Computed values

Formula  Space group  System  Functional  Ionisation energy [eV]  measured
InTe  R3m  sheet, 2 layers  PBE0@PBE  5.55  -
alpha-NaS  -  (101̄0) facet, 11.1 Å thick film  PBEsol  3.78  -
TiO2  Pnma  (001) surface, 4.5 Å film  WC  6.21  TiO2 (P42/mnm): ionisation energy 7.36 eV (single crystal, (001) face, photoelectron spectroscopy)
LaYO₃  P3m1  (112̄0) facet, 3.8 Å thick film  PBEsol  4.44  -
cinnabar CdTe  P3121  (10-10) surface, 17.0 Å film  HSE06@PBE  5.17  CdTe (phase not stated): ionisation energy 5.78 eV (p-type, quoted as hole affinity)
Mg₂CdZn₂S₅  R3m  (112̄0) facet, 5.9 Å thick film  PBE  6.02  -
CdZnSe₂  R3m  (112̄0) facet, 4.2 Å thick film  HSE06@PBE  6.47  -
β-H₂CdO₂  -  nanosheet, number of layers: 3  HSE06@PBE  5.61  -
3C-SiC  F4̄3m  (110) facet, 4.7 Å film with H-terminated surfaces  PBE  5.24  -
CuPt-ordered GaAlAs₂  -  (112̄0) facet, 4.0 Å thick film  revPBE+D3(BJ)  5.19  -
Ba₅P₄  Pnma  (001) facet, 8.4 Å thick film  PBE  2.15  -
ZrSnS4  P2/m  sheet, 3 layers  PBE+D3(BJ)  6.55  -